Compound; Symmetry; Case; Method; Remark; Volume [Å³ per atom]; experiment
MnCd2S3; P6_3mc; -; GGA-PBEsol; not the ground state; 23.5; -
Al2CS; P-4m2; -; SCAN; -; 15.2; -
zinc-blende GaAs; -; +3.6% axial strain in the [111] direction; GFN1-xTB (tight binding); -; 24.6; unstrained GaAs (F-43m): volume = 22.59 Å³/atom (diffraction)
ordered Mg0.25Hg0.25Zn0.5Se; P-4m2; -; r²SCAN; -; 25.2; -